First-principles data

* TiO2 (112) [I41/amd] deposited on GaP (100): r2SCAN+rVV10 d_min (film–substrate) 1.94 Å, interface dipole barrier -0.519 eV
* Ti2AlC/CdZnTe2 (110): r2SCAN with HSE06 band edges (remark: this method failed a lab check: a barrier's change between two contacts on one III–V crystal; this method failed a lab check: a barrier's change between two nitrides or other such compounds on Si or Ge) barrier height ΦBn 0.103 eV, barrier height ΦBp 1.37 eV
* Cm AlGa3N4(010) [wurtzite (11-20)] on Fd-3m Ca2Ta2O7(100): r2SCAN+rVV10 d_min (film–substrate) 1.82 Å, interface dipole barrier -0.666 eV
* TiAl3 (001) deposited on Cu3NbS4 (100): r2SCAN+rVV10 d_min (film–substrate) 2.48 Å, interface dipole barrier -0.640 eV
* Ba3Bi2TeO9 in P-3c1, no. 165: r2SCAN volumetric mass density 7.39 g/cm^3, energy relative to competing phases -4 meV per atom, cohesive energy Ec 4.67 eV per atom
* MgF2 (100)/InGaP2 (001) [zincblende (100)] heterostructure: r2SCAN+rVV10 with HSE06 band edges valence band offset Ev(film) − Ev(substrate) -6.90 eV, conduction band offset Ec(film) − Ec(substrate) 0.953 eV
* La2Sn2O7 (100)/BaWO4 (001) heterostructure: r2SCAN+rVV10 with HSE06 band edges valence band offset Ev(film) − Ev(substrate) -0.683 eV, conduction band offset Ec(film) − Ec(substrate) -2.46 eV
* I-42d ZnSnAs2(100) on C2/m Ga2O3(100): r2SCAN+rVV10 interfacial work of separation 0.565 J m-2, d_min (film–substrate) 2.09 Å, interface dipole barrier -0.347 eV
* RbHoSe2 (10-11) deposited on CuGaSe2 (110): r2SCAN+rVV10 interfacial work of separation 0.333 J m-2, d_min (film–substrate) 2.42 Å, interface dipole barrier -1.47 eV
* tetragonal pentatantalum trisilicide: r2SCAN volume 15.8 Å3/atom [measured: volume = 15.44 Å³/atom (diffraction)]
* Tc3Si in contact with Al2O3: r2SCAN with HSE06 band edges (remark: a learned potential made the glass; doubtful) barrier height ΦBp 4.09 eV
* Sr in contact with SiO2: r2SCAN with HSE06 band edges (remark: a learned potential made the glass; doubtful) barrier height ΦBp 6.45 eV
* TaN (10-10) [P-6m2] on a Ca4Bi2O (001) substrate: r2SCAN+rVV10 with HSE06 band edges (remark: this method failed a lab check: a barrier's change between two metals on one substrate) barrier height ΦBn 1.58 eV, barrier height ΦBp -0.655 eV
* IrO2 (110) deposited on BaSnO3 (100): r2SCAN+rVV10 (remark: this method failed a lab check: work of separation) interfacial work of separation 2.06 J m-2
* Pnma Ni2Si(101) on I-42d CdSnP2(110): r2SCAN+rVV10 with HSE06 band edges (remark: this method failed a lab check: a barrier's change between two metals on one substrate) barrier height ΦBn 0.251 eV, barrier height ΦBp 0.948 eV
* LiYF4 (112)–Pt (001) interface: r2SCAN+rVV10 with HSE06 band edges barrier height ΦBn 5.11 eV
* P63/mmc Sr(10-10) on P-3m1 CaMg2Bi2(0001), fit 2: r2SCAN+rVV10 d_min (film–substrate) 3.25 Å, interface dipole barrier -0.120 eV
* Mg (0001) deposited on YP (100): r2SCAN+rVV10 interfacial work of separation 0.949 J m-2, d_min (film–substrate) 2.56 Å, contact potential difference Φ(film) − Φ(substrate) -0.140 eV
* La2SiO5 (10-1) deposited on hexagonal MoTe2 (0001): r2SCAN+rVV10 interfacial work of separation 0.374 J m-2, d_min (film–substrate) 3.07 Å, interface dipole barrier -0.0178 eV
* (111)-oriented HfCuSi2 surface in P4/nmm, no. 129: r2SCAN work function 4.46 eV
* TaN/CdS (10-10): r2SCAN with HSE06 band edges (remark: this method failed a lab check: a barrier's change between two contacts on one III–V crystal; this method failed a lab check: a barrier's change between two nitrides or other such compounds on Si or Ge) barrier height ΦBn 0.197 eV, barrier height ΦBp 1.97 eV
* rhombohedral MoS2 (0001)/Si (111) heterostructure, coincidence cell 2: r2SCAN+rVV10 with HSE06 band edges valence band offset Ev(film) − Ev(substrate) 0.00880 eV, conduction band offset Ec(film) − Ec(substrate) 0.304 eV
* Mo0.75W0.25Se2/ZrS2 vdW heterojunction: r2SCAN+rVV10 binding energy per unit area 15.6 meV/Å^2, d_int 3.42 Å, interfacial dipole step ΔV -0.103 eV
* TiO2-ended BaTiO3 (001)–Mo (110) interface: r2SCAN+rVV10 with HSE06 band edges barrier height ΦBn 0.0745 eV